Simulation summary

1. scheelite CaWO4: PET-MAD-S 1.6 (machine-learned potential) V/N 13.0 A^3/atom; vs lab value: volume = 13.02 Å³/atom (298 K, diffraction)
2. half-Heusler HfNiSn: BLYP V/N 19.8 A^3/atom; vs lab value: volume = 18.77 Å³/atom (diffraction)
3. LiCuSnTe3 in P21/m: SOGGA V/N 25.5 A^3/atom
4. NaGaCl3Br in Cm, -1.2% uniaxial strain along [010]: PET-OMAD-S (machine-learned potential) V/N 30.1 A^3/atom
5. Rb3KCu2Sb2 in Pm, -1.2% uniaxial strain along [100]: r2SCAN meta-GGA V/N 35.3 A^3/atom
6. C12H4Cl4S4 in P21/c, at 3 GPa: r2SCAN+D3(BJ)-ATM V/N 12.8 A^3/atom; vs lab value: C12H4Cl4S4 (P21/c) at ambient pressure: volume = 14.94 Å³/atom (123 K, diffraction)
7. GeHF3 in P63, at 8 GPa: DFT-LDA V/N 9.4 A^3/atom
8. Zr2Ti4GeAs2 in Amm2: MACE-MPA-0 (machine-learned potential) V/N 17.6 A^3/atom